Computed values

At the DFT (PBE) level, monoclinic AlGaP₂O₈ (space group No. 5) (2 + 2 superlattice) shows a mean atomic volume of 14.0 Å^3/atom.

According to r2SCAN meta-GGA, CsCl-type RbBr (space group Pm-3m) has an electron band mass of 0.33 m0.

According to optB88-vdW, Ru4Zn2SnGe (space group P4/mmm) (1 + 1 superlattice) has an E_form of 0.12 eV atom⁻¹.

According to r2SCAN meta-GGA, monoclinic ordered SnTe₀.₅S₁.₅ (space group No. 5) has a mean atomic volume of 32.2 Å^3/atom.

At the vdW-DF2 level, a two-dimensional crystal of CoBr₂ (two layers, parallel, Br over Co) shows an ionization potential of 6.37 eV.

At the DFT (PBEsol) level, orthorhombic MnCoPdNi (space group No. 47) shows a mass per unit volume of 9.678 g/cc, an average nearest-neighbor distance of 2.552 Å, a unit cell dimension a of 3.602 Å, a unit-cell parameter b of 3.616 Å, a c of 3.675 Å and a mean Mn–neighbor distance (12 nearest neighbors) of 2.568 Å.

At the DFT (PBE) level, rhombohedral Pt₃SnPbTeS (space group No. 160) (1 + 1 superlattice) shows a calculated bandgap of 0.00 eV.

According to DFT (PBE), Co6AgIr (space group P-3m1) (2 + 2 superlattice) has a density of states within about 0.4 eV of the Fermi energy of 1.097 states/eV per atom, a near-E_F spin polarization of -45.60 % and a largest local spin magnetic moment μ_spin of 1.727 Bohr magnetons.

According to MACE-MPA-0 (machine-learned potential), trigonal ordered CdTe₀.₅Se₀.₅ (space group No. 156) has a mean atomic volume of 33.5 Å^3/atom.

According to HSEsol, a sheet of In2S3 has a calculated direct gap E_g,dir of 1.979 eV.

At the DFT (PBE) level, trigonal TaWCN (space group No. 156) (1 + 1 superlattice) shows a density of states within about 0.4 eV of the Fermi energy of 0.264 states/eV per atom.

At the HSE06@PBE level, a two-dimensional crystal of HgGeSe₂ shows a calculated direct gap E_g,dir of 0.692 eV.

At the DFT (PBE) level, Ga2NP (space group P3m1) shows an E_form of -0.18 eV atom⁻¹.

At the DFT (PBEsol) level, rhombohedral CdZnTeSe (space group No. 160) shows a mean atomic volume of 28.1 Å^3/atom.

At the DFT (PBE) level, monoclinic Mg₃In₃SiGe (space group No. 6) (1 + 1 superlattice) shows a mean atomic volume of 23.3 Å^3/atom.

At the r2SCAN meta-GGA level, trigonal WVSeSTe₂ (space group No. 156) (1 + 1 superlattice) shows a total magnetic moment per atom of 0.16 μB/atom.

In the lab, YOCl (P4/nmm) shows a volume of 16.75 Å³/atom (diffraction). According to TPSS, tetragonal YOCl (space group No. 129) has a mean atomic volume of 16.9 Å^3/atom.

At the DFT-LDA level, CuAu-ordered GaSb₀.₅As₀.₅ (space group No. 115) (1 + 1 superlattice) shows a mean atomic volume of 25.0 Å^3/atom.

At the DFT (PBEsol) level, hexagonal TiSiC₂ (space group No. 186) (remark: doubtful) shows a harmonic mean of the directional hole effective masses of 1.562 m0.

According to DFT (PBEsol), tetragonal NaMgAs (space group No. 129) (remark: doubtful) has a harmonic mean of the directional hole effective masses of 0.251 m0.

At the DFT-LDA level, marcasite-type OsP₂ (space group No. 58) shows an electron band mass of 0.75 m0.

According to DFT (PBE), tetragonal Ba₂Cd₂BiAsF₂ (space group No. 99) (1 + 1 superlattice) has an E_form of -1.80 eV atom⁻¹.

According to DFT (PBE), Hf5Nb (space group Cm) has an E_form of 0.09 eV atom⁻¹.

At the DFT (PBE) level, CoNiSi4 (space group P4/mmm) shows a mean atomic volume of 13.0 Å^3/atom.

At the DFT (PBEsol) level, trigonal Mg₃As₂ shows a harmonic mean of the directional hole effective masses of 0.165 m0.

Measurements on RhSi (P21/c) find a volume of 13.04 Å³/atom (diffraction). At the SevenNet-0 (machine-learned potential) level, orthorhombic RhSi (space group No. 62) shows a mean atomic volume of 14.0 Å^3/atom.

At the r2SCAN meta-GGA level, trigonal HgPbMg₂Se₄ (space group No. 156) (3 + 3 superlattice) shows a harmonic mean of the directional hole effective masses of 0.355 m0.

At the MACE-MPA-0+D3(BJ) (machine-learned potential) level, a sheet of WSSe (two layers, parallel, S over Se) shows a bilayer E_bind per unit area of 0.346 J/m².

At the r2SCAN+D3(BJ) level, SnGeS2Se2 (space group P3m1) (1 + 1 superlattice) shows a stiffness matrix element C44 of 9.29 GPa and a Poisson's ratio from the Hill-averaged bulk and shear moduli of 0.251.

At the DFT-LDA level, trigonal MoWTe₂Se₂ (space group No. 156) (2 + 2 superlattice) shows an E_form of -0.40 eV atom⁻¹.

At the DFT (PBEsol) level, tetragonal SrZnF₄ (space group No. 123) shows a mass per unit volume of 4.873 g/cc, an average nearest-neighbor distance of 2.276 Å, a unit cell dimension a of 3.766 Å, a c of 5.502 Å and a mean Zn–neighbor distance (8 nearest neighbors) of 2.246 Å.

At the DFT (PBE) level, trigonal InAlPSb (space group No. 156) shows an E_form of -0.15 eV atom⁻¹.